Simulation summary

We ran DFT-LDA on tetragonal SnTiCa<sub>2</sub>O<sub>6</sub> (space group I4/m) and found that its volume is 11.5 Å³/atom.
When monoclinic SnTi<sub>2</sub>Pb<sub>3</sub>O<sub>9</sub> (space group Cm) ([001] axis strained uniaxially by -1%) is calculated with BLYP, the volume is 15.5 Å³/atom.
When orthorhombic Ni<sub>3</sub>Sb<sub>2</sub>O<sub>7</sub> (space group Cmc2<sub>1</sub>) is calculated with PBE+U, the largest atomic spin magnetic moment is 1.780 μB.
We ran DFT (PBEsol) on orthorhombic HfZrSiO<sub>6</sub> (space group P222<sub>1</sub>) (P2221 atomic arrangement with 0% mixed pairs) and found that its mass per unit volume is 3.514 g/cm^3, its ⟨d<sub>NN</sub>⟩ is 1.768 Å, its a-axis lattice constant is 6.386 Å, its b is 9.745 Å and its length of lattice vector c is 5.981 Å.
We ran PBE0@PBE on cubic perovskite CsCdF3 (space group Pm-3m) (+2% uniaxial strain along [110]) and found that its calculated minimum vertical band gap is 7.412 eV.
We ran optB88-vdW on alpha-MgCl2 (space group R-3m) and found that its calculated electronic band gap is 5.45 eV. As measured, it has a band gap of 7.5 eV (estimated from Cl K X-ray emission and absorption spectra).
When tetragonal Cu<sub>2</sub>SrO<sub>2</sub> (space group I4<sub>1</sub>/amd) (biaxial ε<sub>∥</sub> = +3%, (001) plane) is calculated with DFT-LDA, the strain energy per atom is 8.227 meV atom⁻¹ and the average in-plane stress (tensile positive) is 3.006 GPa.
When wurtzite CdS (biaxial ε<sub>∥</sub> = +2%, (0001) plane) is calculated with LDA (VWN), the calculated minimum vertical band gap is 0.886 eV. When unstrained CdS (P63mc) is measured, the band gap is 2.4 eV (295 K).
When tetragonal GaCuO<sub>2</sub> (space group I4mm) (under an applied pressure of 16 GPa) is calculated with PBE+D3(BJ), the average Fermi velocity is 6.313 10⁵ m/s.
We ran DFT (r2SCAN) on cubic Al (space group Fm-3m) (under an applied pressure of 9 GPa) and found that its a-axis lattice constant is 3.883 Å, its mass per unit volume is 3.060 g/cm^3, its ⟨d<sub>NN</sub>⟩ is 2.746 Å, its distance from aluminum to the closest atom in its first coordination shell is 2.746 Å, its largest Al–ligand distance in the first coordination shell is 2.746 Å and its relative volume change is -7.743 %. Experiment gives Al (Fm-3m) at ambient pressure a = 4.05 Å. Experiment gives Al (cubic, Fm-3m) at ambient pressure a density of 2.7 g/cm³ (293 K).
When AlBAsSb (space group R3m) is calculated with DFT (r2SCAN), the DOS within ~0.2 eV of E<sub>F</sub> is 0.135 states/eV per atom.
When trigonal ordered Hg<sub>0.25</sub>Zn<sub>0.75</sub>S (space group P3m1) (biaxial ε<sub>∥</sub> = -0.75%, (0001) plane) is calculated with DFT (PBE), the lowest zone-center optical phonon frequency (negative if imaginary) is 29.60 cm⁻¹.